[r2SCAN] CdZn4S4Se (#119): unit cell dimension a = 3.905 Å, c-axis lattice parameter = 27.88 Å, ρ = 4.539 g/cm³, mean nearest-neighbour distance = 2.374 Å
[r2SCAN] MoPt4 (#87): unit cell dimension a = 6.236 Å, c-axis lattice parameter = 3.906 Å, ρ = 19.16 g/cm³, mean nearest-neighbour distance = 2.744 Å, average bond length from Mo to its 12 closest atoms = 2.768 Å
[r2SCAN+rVV10] CdSnS2 (#186): unit cell dimension a = 3.994 Å, c-axis lattice parameter = 15.06 Å, ρ = 4.713 g/cm³, mean nearest-neighbour distance = 2.578 Å
[r2SCAN] Cs2Pt (#225): unit cell dimension a = 8.150 Å, ρ = 5.654 g/cm³, mean nearest-neighbour distance = 3.529 Å
[r2SCAN] Sc4GeO8 (C2/m) (remark: doubtful: two programs disagree under PBEsol): unit cell dimension a = 12.18 Å
[r2SCAN] MnHfF6 (#148): unit cell dimension a = 5.782 Å, c-axis lattice parameter = 14.22 Å, ρ = 4.203 g/cm³, mean nearest-neighbour distance = 2.015 Å [experimental value: c = 14.11 Å (LiSbF6 type, low-temperature form, at or below 185 K); MnHfF6 (Fm-3m): density 4.25 g/cm³ (X-ray density, X-ray powder diffraction)]
[r2SCAN] B3 AlAs: unit cell dimension a = 5.678 Å, ρ = 3.698 g/cm³, mean nearest-neighbour distance = 2.459 Å, shortest interatomic distance involving Al = 2.459 Å [experimental value: a = 5.661 Å (zincblende, 298 K), density 3.76 g/cm³ (cubic, 300 K)]
[r2SCAN] CuAgGa2Br8 (#5), at 4.5 GPa: unit cell dimension a = 7.598 Å, lattice parameter b = 10.46 Å, c-axis lattice parameter = 7.707 Å, ρ = 5.154 g/cm³, mean nearest-neighbour distance = 2.354 Å, d_min(Ag–first shell) = 2.572 Å
[r2SCAN] Pb2SeTe (#59): unit cell dimension a = 4.487 Å, lattice parameter b = 6.382 Å, c-axis lattice parameter = 8.987 Å, ρ = 8.015 g/cm³, mean nearest-neighbour distance = 3.119 Å
[r2SCAN] In4Al2PSb5 (#156), -1.5% (0001) biaxial strain: unit cell dimension a = 4.385 Å, c-axis lattice parameter = 22.27 Å, ρ = 5.164 g/cm³, mean nearest-neighbour distance = 2.688 Å, d_min(In–first shell) = 2.568 Å, longest In–neighbour distance in the first coordination sphere = 2.832 Å
[r2SCAN+D3(BJ)] HfZr2S2Se2Te2 (#8), +1.2% (001) biaxial strain: unit cell dimension a = 15.09 Å, lattice parameter b = 3.824 Å, c-axis lattice parameter = 8.944 Å, ρ = 5.641 g/cm³, mean nearest-neighbour distance = 2.657 Å, d_min(S–first shell) = 2.495 Å
[r2SCAN] beta-ZrSi (Cmcm): unit cell dimension a = 3.770 Å, lattice parameter b = 9.945 Å, c-axis lattice parameter = 3.759 Å, ρ = 5.623 g/cm³, mean nearest-neighbour distance = 2.590 Å, d_min(Zr–first shell) = 2.745 Å [experimental value: a = 3.752, b = 9.9, c = 3.749 Å (powder, Debye-Scherrer X-ray diffraction, on the paper's own axes); ZrSi (orthorhombic): density 5.66 g/cm³]
[r2SCAN] Y3As2Bi (#164), +1.6% (0001) biaxial strain: unit cell dimension a = 4.275 Å, c-axis lattice parameter = 10.35 Å, ρ = 6.338 g/cm³, mean nearest-neighbour distance = 2.978 Å, d_min(Bi–first shell) = 3.135 Å, longest Bi–neighbour distance in the first coordination sphere = 3.135 Å
[HSE06] MgAg2SiSe4 (#121), under uniaxial strain of -3% in the [001] direction: unit cell dimension a = 5.850 Å, c-axis lattice parameter = 11.78 Å, ρ = 4.809 g/cm³, mean nearest-neighbour distance = 2.416 Å, d_min(Se–first shell) = 2.285 Å, longest Se–neighbour distance in the first coordination sphere = 2.638 Å
[HSE06] β-Li3Sb: unit cell dimension a = 6.513 Å, ρ = 3.428 g/cm³, mean nearest-neighbour distance = 2.820 Å, d_min(Sb–first shell) = 2.820 Å, longest Sb–neighbour distance in the first coordination sphere = 2.820 Å [experimental value: a = 6.576 Å, density 3.34 g/cm³ (β, BiF3 type, X-ray density)]
[r2SCAN] MgZnO2 (#115), at 5 GPa: unit cell dimension a = 3.206 Å, c-axis lattice parameter = 4.445 Å, ρ = 4.422 g/cm³, mean nearest-neighbour distance = 1.945 Å, d_min(O–first shell) = 1.939 Å, longest O–neighbour distance in the first coordination sphere = 1.962 Å